1. Ti₃STe₅ (space group P3m1, No. 156): vdW-DF volume 29.6 Å³/atom
2. InB₄NAs₄ (space group R3m, No. 160), +1.2% equibiaxial strain in (101̄0): PBE0 volume 14.3 Å³/atom
3. RuPtAl2 (space group Pmmm): mBEEF volume 13.4 Å³/atom
4. ordered Mg₀.₇₅Zn₀.₂₅O (space group C2/m, No. 12), +1.5% equibiaxial strain in (100): r2SCAN volume 9.6 Å³/atom
5. BaMgIn₃ (space group I4̄m2, No. 119): PBEsol volume 28.5 Å³/atom
6. Ru2HfGe2 (space group I4/mmm): PBEsol volume 16.2 Å³/atom
7. HgSc₂Se₂Te₂ (space group C2, No. 5), +3% equibiaxial strain in (001): N12 volume 34.2 Å³/atom
8. silicon dioxide (space group I4̄2d, No. 122): GAM volume 15.1 Å³/atom; vs measured: SiO2 (P3221): volume 12.56 Å³/atom (diffraction)
9. CaIn2Sn2 (space group P-3m1): r2SCAN volume 29.8 Å³/atom
10. RhAl₃ (space group Pmmn, No. 59): PBEsol volume 14.3 Å³/atom
11. lead(IV) oxide (space group I4₁/amd, No. 141), -1.5% equibiaxial strain in (100): PET-MAD-S 1.6 (machine-learned potential) volume 15.8 Å³/atom; vs measured: unstrained PbO2 (P42/mnm): volume 13.88 Å³/atom (diffraction)
12. Ta2SiC (space group R-3m): PET-MAD-S 1.6 (machine-learned potential) volume 13.7 Å³/atom
13. Ag₂ZnPbTe₄ (space group I4̄, No. 82): SevenNet-0 (machine-learned potential) volume 34.7 Å³/atom
14. W4TiN5 (space group P-6m2): MACE-MPA-0 (machine-learned potential) volume 9.8 Å³/atom
15. Mg₂Zn₂S₃Se (space group P3m1, No. 156): WC volume 21.7 Å³/atom
16. Ca₂ZnPtN (space group P4/mmm, No. 123): r2SCAN volume 18.1 Å³/atom